Simulation summary

In experiments on the (110) surface of InP (F-43m), the electron affinity is 4.4 eV ((110) face, derived from the photoelectric threshold).
Q: What does PBE0@PBE give for the (1 1 0) surface of indium phosphide (InP) (14.5 Å thin film)?
A: The electron affinity is 3.60 eV.